With PET-OMAD-S (machine-learned potential), we obtain for L12 GeNi3 (remark: without LO-TO splitting) an ω_max(Γ) of 293 cm^-1.

Calculations on Sr2HfTiO6 (space group Amm2) with DFT-PBEsol yield a length of lattice vector a of 7.920 Å, a lattice constant b of 5.695 Å, a cell parameter along the c axis of 5.738 Å, a mass density of 6.385 g/cm3, an avg. NN distance r_NN of 2.072 Å and a distance from titanium to the closest atom in its first coordination shell of 1.862 Å.

With PET-OMat-S (machine-learned potential), we obtain for tetragonal CoNiSi4 (space group P4/mmm) an E_f of -0.4 eV atom⁻¹.

With DFT (LDA), we obtain for trigonal Nb2S7SeW2 (space group P3m1) (under uniaxial strain of -1.5% in the [1-100] direction) (remark: doubtful) an electronic DOS in a window of about ±0.4 eV centered on the Fermi energy of 0.359 states/eV per atom.

With MACE-MPA-0 (machine-learned potential), we obtain for rhombohedral GeSb2Te4 (space group R-3m) (+0.5% equibiaxial strain in (0001)) an atomic volume of 31 Å3/atom.

When PbS0.5Se0.5 (alloy, Fm-3m) is measured, the band gap is 0.33 eV (300 K). With DFT-PBEsol, we obtain for rhombohedral ordered PbS0.5Se0.5 (space group R-3m) a calculated E_gap of 0.2 eV.

Calculations on tetragonal FeLa2O6Ti (space group P4/mmm) (5 GPa) with DFT-PBE yield a density of states at the Fermi level of 0.443 states/eV per atom and a spin polarization near E_F of -66.75 %.

Calculations on a sheet of S3Sb2 with DFT (LDA) yield an E_vac − E_CBM of 5.2 eV.

With DFT-PBEsol, we obtain for AlInMnNi (space group P4/mmm) (+3% biaxial strain in the (001) plane) an electronic DOS in a window of about ±0.2 eV centered on the Fermi energy of 0.581 states/eV per atom, a spin polarization near E_F of -1.49 %, a highest spin moment of any atom of 2.590 μB, a total energy per atom referenced to zero strain of 10.15 meV atom⁻¹ and a half-trace of the in-plane stress tensor (compression negative) of 3.859 GPa.

Calculations on InGaPAs (space group Cm) with DFT-PBE yield an E_f of -0.3 eV atom⁻¹.

Calculations on trigonal C2SiTa (space group P3m1) (P3m1 ordering, 12% unlike pairs) with DFT-PBE (remark: doubtful: it includes the strain energy of another functional's geometry) yield an E_f of 0.0 eV atom⁻¹.

With DFT (LDA), we obtain for monoclinic Al3B5N8 (space group Pm) an atomic volume of 9 Å3/atom.

Calculations on tetragonal GeO4Th (space group I4_1/a) (-1.5% equibiaxial strain in (001)) with DFT-PBEsol yield a static k value of 20.

In experiments on CuO (C2/c), the volume is 10.11 Å³/atom (diffraction). Calculations on CuO (space group P42/mmc) with DFT-r2SCAN yield an atomic volume of 11 Å3/atom.

Calculations on rhombohedral HgK4P2 (space group R-3m) with GW (G₀W₀@PBE) yield a calculated E_g^dir of 1.959 eV.

In the lab, O3PbZr (Pbam) shows a volume of 14.25 Å³/atom (300 K, diffraction). Calculations on cubic perovskite O3PbZr with rVV10 yield an atomic volume of 15 Å3/atom.

Measurements on Ge (Fd-3m) find a volume of 22.63 Å³/atom (298 K, diffraction). With rSCAN, we obtain for hexagonal-diamond Ge (space group P63/mmc) an atomic volume of 23 Å3/atom.

Calculations on orthorhombic CSiTi2 (space group Pmmn) (3 GPa) with MACE-MPA-0 (machine-learned potential) yield an atomic volume of 13 Å3/atom.

With PBE+D3(BJ), we obtain for monoclinic In6SSe3Te2 (space group Cm) a distance from sulfur to the closest atom in its first coordination shell of 2.546 Å and a longest S bond length in the first coordination shell of 2.581 Å.

With PBE+U, we obtain for KCo3F10 (space group Pma2) an atomic volume of 13 Å3/atom.

In the lab, SiO2 (phase not stated) shows a band gap of 9.0 eV (300 K). Calculations on SiO2 (space group Cc) with HSE06@PBE yield a calculated E_gap of 7.4 eV.

Calculations on tetragonal Au2Zr (space group I4/mmm) with LDA+SOC yield an electronic DOS in a window of about ±0.2 eV centered on the Fermi energy of 0.553 states/eV per atom and a mean magnitude of the group velocity on the Fermi surface of 2.434 10⁵ m/s.

With MACE-MPA-0 (machine-learned potential), we obtain for β-Fe2O5P (space group I4_1/amd) (+2% equibiaxial strain in (001)) a total energy per atom referenced to zero strain of 6.305 meV atom⁻¹ and a half-trace of the in-plane stress tensor (compression negative) of 4.211 GPa.

Calculations on EuPd2Zn2Al (space group P6/mmm) with PBE+U yield a magnetic moment per atom of 0.4 Bohr magnetons per atom.